Calculated properties

GGA-PBEsol predicts that Al$_{5}$CaHfSb$_{5}$ [Cm] (under biaxial strain of -0.5% in the (010) plane) has a cell length a of 13.77 Å, a unit-cell parameter b of 4.011 Å, a c lattice constant of 10.94 Å, a calculated density of 5.904 g/cc, a mean nearest-neighbour distance of 2.814 Å and a shortest Sb–neighbor distance in the first coordination shell of 2.690 Å.
When LiPt7 (Fm-3m) is measured, a = 7.725 Å (diffraction). DFT-LDA predicts that LiPt$_{7}$ [Fm-3m] has a cell length a of 7.701 Å, a calculated density of 19.96 g/cc and a mean nearest-neighbour distance of 2.723 Å.
PBE+U predicts that FeCoAs2O8 [C2] has a cell length a of 8.955 Å, a unit-cell parameter b of 5.864 Å, a c lattice constant of 6.306 Å and a conventional unit cell angle β of 134.6 deg.
GGA-PBEsol predicts that GaH$_{2}$Se$_{2}$Y [Pmm2] has a cell length a of 3.639 Å, a c lattice constant of 6.460 Å and a calculated density of 5.787 g/cc.